First-principles data

La3Pt4Ge2 (C2/m), neutral Va_La defect (site 2 of 2), 27-atom supercell by hybrid DFT (HSE06) -> density of electronic states g(E) within roughly 0.4 eV on either side of the Fermi level 0.529 states/eV per atom
BaPdSi3 (I4mm), Sb substituting for Si (5-fold site), 1 in 15 by DFT (r2SCAN) -> density of electronic states g(E) within roughly 0.4 eV on either side of the Fermi level 0.320 states/eV per atom
D03 Fe3Ga (Fm-3m) by LDA (VWN) -> density of electronic states g(E) within roughly 0.4 eV on either side of the Fermi level 1.052 states/eV per atom, spin polarisation in the vicinity of the Fermi level -31.88 %, largest on-site spin moment 2.434 Bohr magnetons [observed: ordered moment = 1.7 μB (for Fe)]
Ni3Cu3Al2 (P3m1), Pd_Ni defect (next to 12 Ni), 16.7% Pd-doped by GAM -> density of electronic states g(E) within roughly 0.4 eV on either side of the Fermi level 0.812 states/eV per atom, spin polarisation in the vicinity of the Fermi level -44.73 %, net spin magnetic moment per cell 2.6 Bohr magnetons, largest on-site spin moment 0.774 Bohr magnetons
LaAu3In4 (P4/mmm), Cd_Au defect (5-fold site), substitution level 1/12 by DFT-PBEsol -> density of electronic states g(E) within roughly 0.4 eV on either side of the Fermi level 0.423 states/eV per atom
EuCu2Ge2 (Fmmm) by rMS-RPBEl -> density of electronic states g(E) within roughly 0.4 eV on either side of the Fermi level 1.480 states/eV per atom, spin polarisation in the vicinity of the Fermi level 79.26 %, largest on-site spin moment 6.472 Bohr magnetons [observed: EuCu2Ge2 (I4/mmm): ordered moment = 6.7 μB (polycrystal, for Eu, 5 K, neutron powder diffraction)]
Zr5Ge3N (P6_3/mcm), B_N defect, substitution level 1/4 by DFT (r2SCAN) -> density of electronic states g(E) within roughly 0.4 eV on either side of the Fermi level 0.461 states/eV per atom
RuCo2CuAl4 (C2/m), Mn_Co defect, substitution level 1/8 by hybrid DFT (HSE06) -> density of electronic states g(E) within roughly 0.4 eV on either side of the Fermi level 0.220 states/eV per atom
vanadium aluminium carbide MAX phase, S_C defect, substitution level 1/8 by r2SCAN+D3(BJ) -> density of electronic states g(E) within roughly 0.4 eV on either side of the Fermi level 0.565 states/eV per atom
BaPt2Zn4 (P42/mnm) by DFT-PBEsol -> density of electronic states g(E) within roughly 0.4 eV on either side of the Fermi level 0.297 states/eV per atom
Nb2Mo3S7Se3 (Cm), neutral S-on-Mo antisite (next to 4 S and 2 Se), 45-atom cell by rVV10 -> density of electronic states g(E) within roughly 0.4 eV on either side of the Fermi level 0.401 states/eV per atom
Nb2Mo3 (P4/mmm), neutral H interstitial, 40-atom cell by BEEF-vdW -> density of electronic states g(E) within roughly 0.4 eV on either side of the Fermi level 0.598 states/eV per atom